Simulation summary

Formula; Symmetry; Theory; Volume [Å^3/atom]; observed
nickel digermanide; Cmce, #64; GGA-PBEsol; 14.7; -
Pt2B; P63/mmc, #194; r2SCAN+rVV10; 12.6; -
BeGa2Se4; P-42m, #111; HSE06+D3; 21.2; -
CaRuIrSi2; I-4m2, #119; r²SCAN; 16.8; -
Mg3HfB4; P-6m2; GGA-PBEsol; 12.7; -
KAlPH; P3m1; r2SCAN+rVV10; 19.9; -
LaInI; R-3m, #166; r²SCAN; 38.0; -
Sr4MgRe2O12; R-3, #148; r²SCAN; 13.1; -
W2CO2; P-6m2, #187; r²SCAN; 11.6; -
ErNi2Sn2; P4/nmm, #129; r²SCAN; 18.8; -
chalcopyrite copper gallium telluride; I-42d, #122; HSE06; 27.6; -
zinc-blende gallium phosphide; -; HSE06; 20.4; volume 20.24 Å³/atom (diffraction)